| Crystal | Symmetry | Case | experimental value | Method | Remark | Result |
|---|---|---|---|---|---|---|
| gadolinium cadmium phosphide Gd2CdP2 | Cmc21 | - | - | PBE+U | - | a-axis length 3.990 Å; cell length b 17.96 Å; c lattice constant 6.380 Å |
| α-MnTe | P63/mmc | -1% biaxial strain in the (0001) plane | unstrained MnTe (NiAs type, P63/mmc): a = 4.132, c = 6.712 Å | PBE | doubtful | a-axis length 4.077 Å; c lattice constant 6.548 Å; mean distance to the closest neighbouring atom 2.867 Å; shortest Te–neighbor distance in the first coordination shell 2.867 Å; maximum first-shell Te–neighbour separation r_max 2.867 Å |
| strontium tantalum sulfide Sr3Ta2S7 | C2/m | P = 1 GPa | - | PBEsol | - | a-axis length 6.705 Å; cell length b 6.701 Å; c lattice constant 12.52 Å; crystal density 5.203 g/cm³; mean distance to the closest neighbouring atom 2.546 Å; mean bond length between the Ta site and its 6 nearest neighbours 2.390 Å |
| face-centered cubic Al | - | - | a = 4.049 Å (fcc, powder XRD), density = 2.7 g/cm³ (cast) | PBE | - | a-axis length 4.039 Å; crystal density 2.719 g/cm³; mean distance to the closest neighbouring atom 2.856 Å |
| magnesium zinc oxide Mg3Zn5O8 | Pm | - | - | LDA | - | a-axis length 7.555 Å; cell length b 3.224 Å; c lattice constant 7.555 Å; crystal density 4.781 g/cm³; mean distance to the closest neighbouring atom 1.948 Å; cell angle beta (conventional cell) 94.97 degrees |
| TaNbW2 | P2/m | - | - | PBEsol | - | a-axis length 2.786 Å; cell length b 4.521 Å; c lattice constant 5.306 Å; crystal density 16.18 g/cm³; mean distance to the closest neighbouring atom 2.769 Å; cell angle beta (conventional cell) 99.98 degrees |
| calcite-type ScBO3 | R-3c | - | a = 4.75, c = 15.27 Å (calcite type), density = 3.45 g/cm³ (calcite type) | PBEsol | - | a-axis length 4.765 Å; c lattice constant 15.22 Å; crystal density 3.455 g/cm³; mean distance to the closest neighbouring atom 1.531 Å; shortest O–neighbor distance in the first coordination shell 1.384 Å; maximum first-shell O–neighbour separation r_max 1.384 Å |
| KCrSi3O8 | P-1 | - | - | PBE+U | - | a-axis length 7.449 Å; cell length b 7.628 Å; c lattice constant 7.789 Å |
| chalcopyrite CuGaSe2 | I-42d | +1.5% biaxial strain in the (001) plane | unstrained CuGaSe2 (chalcopyrite, I-42d): a = 5.618, c = 11.01 Å (298 K), density = 5.56 g/cm³ | LDA | - | a-axis length 5.607 Å; c lattice constant 10.79 Å; crystal density 5.702 g/cm³; mean distance to the closest neighbouring atom 2.383 Å; shortest Se–neighbor distance in the first coordination shell 2.368 Å; maximum first-shell Se–neighbour separation r_max 2.428 Å |
| Ti2CN | R-3m | - | - | r2SCAN | - | a-axis length 3.026 Å; c lattice constant 14.88 Å; crystal density 5.139 g/cm³; mean distance to the closest neighbouring atom 2.139 Å; shortest Ti–neighbor distance in the first coordination shell 2.135 Å; maximum first-shell Ti–neighbour separation r_max 2.150 Å |
| Zr3Hf5Si8 | Pmm2 | at 2 GPa | - | PBE | - | a-axis length 3.891 Å; cell length b 7.538 Å; c lattice constant 9.625 Å; crystal density 8.181 g/cm³; mean distance to the closest neighbouring atom 2.713 Å; average first-shell bond length around the Hf site 2.937 Å |
| Cu2SSe | P-6m2 | - | - | PBE | - | a-axis length 3.937 Å; c lattice constant 17.06 Å; crystal density 5.180 g/cm³; mean distance to the closest neighbouring atom 2.311 Å; shortest Cu–neighbor distance in the first coordination shell 2.273 Å; maximum first-shell Cu–neighbour separation r_max 2.492 Å |
| Sr-Ga compound Sr3Ga | Fm-3m | - | - | PBEsol | - | a-axis length 8.322 Å; crystal density 3.834 g/cm³; mean distance to the closest neighbouring atom 3.603 Å |
| WTiS2Se2 | P3m1 | at 1.5 GPa | - | rev-vdW-DF2 | - | a-axis length 3.326 Å; c lattice constant 11.93 Å; crystal density 6.594 g/cm³; mean distance to the closest neighbouring atom 2.455 Å; shortest Se–neighbor distance in the first coordination shell 2.539 Å; maximum first-shell Se–neighbour separation r_max 2.570 Å |
| rhombohedral BiAlO3 | - | (0001) in-plane biaxial strain of -2% | unstrained BiAlO3 (perovskite, R3c): density = 8.201 g/cm³ (from unit-cell volume); unstrained BiAlO3 (trigonal, R3c): a = 5.375, c = 13.393 Å | PBEsol | - | a-axis length 5.253 Å; c lattice constant 13.36 Å; crystal density 8.863 g/cm³; mean distance to the closest neighbouring atom 1.960 Å; shortest O–neighbor distance in the first coordination shell 1.861 Å; maximum first-shell O–neighbour separation r_max 1.933 Å |
| scandium indium gallium oxide Sc2InGaO6 | P-3m1 | (0001) in-plane biaxial strain of +2% | - | PBEsol | - | a-axis length 3.435 Å; c lattice constant 12.24 Å; crystal density 4.920 g/cm³; mean distance to the closest neighbouring atom 2.078 Å; shortest Ga–neighbor distance in the first coordination shell 2.167 Å; maximum first-shell Ga–neighbour separation r_max 2.167 Å |
| cadmium tin oxide CdSn3O4 | Pmm2 | P = 6 GPa | - | r2SCAN+D3(BJ) | - | a-axis length 3.653 Å; cell length b 7.609 Å; c lattice constant 4.363 Å; crystal density 7.291 g/cm³; mean distance to the closest neighbouring atom 2.145 Å; shortest Cd–neighbor distance in the first coordination shell 2.223 Å |
| SnReS2Se2 | P3m1 | - | - | rev-vdW-DF2 | - | a-axis length 3.613 Å; c lattice constant 11.70 Å; crystal density 6.618 g/cm³; mean distance to the closest neighbouring atom 2.539 Å |
| Sb4TeSe | P-3m1 | under uniaxial strain of +2.25% in the [0001] direction | - | PBEsol | - | a-axis length 4.135 Å; c lattice constant 23.48 Å; crystal density 6.626 g/cm³; mean distance to the closest neighbouring atom 2.928 Å; shortest Se–neighbor distance in the first coordination shell 2.909 Å; maximum first-shell Se–neighbour separation r_max 3.181 Å |
| cadmium zinc selenide CdZnSe2 | P-4m2 | (001) in-plane biaxial strain of +3% | - | r2SCAN | - | a-axis length 4.271 Å; c lattice constant 5.735 Å; crystal density 5.330 g/cm³; mean distance to the closest neighbouring atom 2.535 Å; shortest Zn–neighbor distance in the first coordination shell 2.496 Å; maximum first-shell Zn–neighbour separation r_max 2.496 Å |
| In8Te3Se3S2 | P3m1 | - | - | PBE+D3(BJ) | - | a-axis length 4.109 Å; c lattice constant 33.70 Å; crystal density 5.399 g/cm³; mean distance to the closest neighbouring atom 2.701 Å; shortest Se–neighbor distance in the first coordination shell 2.675 Å; maximum first-shell Se–neighbour separation r_max 2.680 Å |
| indium selenide InSe | - | 2D sheet | - | PBE | - | a-axis length 4.069 Å; mean distance to the closest neighbouring atom 2.675 Å; geometric thickness (center to center of the outermost atoms) 5.375 Å; shortest In–neighbor distance in the first coordination shell 2.675 Å; maximum first-shell In–neighbour separation r_max 2.816 Å |
| LiBiZr2Se6 | Pmm2 | at 2 GPa | - | PBEsol | - | a-axis length 5.087 Å; cell length b 10.23 Å; c lattice constant 5.242 Å; crystal density 5.308 g/cm³; mean distance to the closest neighbouring atom 2.569 Å |
| calcium cobalt arsenide CaCo2As2 | I4/mmm | - | c = 10.273 Å (ThCr2Si2-type collapsed tetragonal, x-ray diffraction) | r2SCAN | - | a-axis length 4.009 Å; c lattice constant 10.10 Å; crystal density 6.296 g/cm³; mean distance to the closest neighbouring atom 2.478 Å |
| strontium cobalt vanadium oxide SrCoV3O8 | R-3m | - | - | PBE+U | - | a-axis length 5.931 Å; c lattice constant 18.30 Å |
| SiO2 | C2 | - | SiO2 (hexagonal quartz-like): density = 2.65 g/cm³ | PBE | - | a-axis length 7.663 Å; cell length b 12.06 Å; c lattice constant 4.963 Å; crystal density 1.900 g/cm³; mean distance to the closest neighbouring atom 1.627 Å; cell angle beta (conventional cell) 113.7 degrees |
| In6GeS | P-6m2 | at 1.5 GPa | - | PBE | - | a-axis length 4.843 Å; c lattice constant 11.93 Å; crystal density 5.439 g/cm³; mean distance to the closest neighbouring atom 2.725 Å; shortest Ge–neighbor distance in the first coordination shell 2.750 Å; maximum first-shell Ge–neighbour separation r_max 2.796 Å |
| cobalt hafnium zirconium silicide Co6HfZr2Si6 | C2/m | (100) in-plane biaxial strain of +3% | - | PBE | - | a-axis length 10.17 Å; cell length b 3.850 Å; c lattice constant 11.55 Å; crystal density 7.008 g/cm³; mean distance to the closest neighbouring atom 2.396 Å; shortest Co–neighbor distance in the first coordination shell 2.252 Å |
| Se | P21/c | - | a = 9.31, b = 8.07, c = 12.85 Å (X-ray diffraction, on the paper's own axes), density = 4.8 g/cm³ (β) | r2SCAN+D3(BJ) | - | a-axis length 9.305 Å; cell length b 8.128 Å; c lattice constant 12.91 Å; crystal density 4.304 g/cm³; mean distance to the closest neighbouring atom 2.338 Å; cell angle beta (conventional cell) 92.78 degrees |
| Ba2PbZr3O9 | P4/mmm | at 7.5 GPa | - | PBEsol | - | a-axis length 4.111 Å; c lattice constant 12.33 Å; crystal density 7.170 g/cm³; mean distance to the closest neighbouring atom 2.222 Å; shortest Zr–neighbor distance in the first coordination shell 2.033 Å; maximum first-shell Zr–neighbour separation r_max 2.067 Å |
| delafossite AgInO2 | R-3m | - | a = 3.276, c = 18.875 Å (3-layer polytype, powder X-ray diffraction) | PBEsol | - | a-axis length 3.283 Å; c lattice constant 18.82 Å; crystal density 7.225 g/cm³; mean distance to the closest neighbouring atom 2.091 Å; shortest In–neighbor distance in the first coordination shell 2.179 Å; maximum first-shell In–neighbour separation r_max 2.179 Å |
| K2La2SiC3O12 | Pm | +2.25% biaxial strain in the (001) plane | - | PBEsol | - | a-axis length 6.477 Å; cell length b 5.410 Å; c lattice constant 8.026 Å; crystal density 3.614 g/cm³; mean distance to the closest neighbouring atom 1.605 Å; shortest C–neighbor distance in the first coordination shell 1.268 Å |